{"compound": "wurtzite CdS", "space_group": "P63mc, no. 186", "system": "[0001] axis strained uniaxially by +2%", "expt.": "unstrained CdS (P63mc): volume 25.12 Å³/atom (diffraction)", "method": "r²SCAN", "volume [Å³ per atom]": 25.6}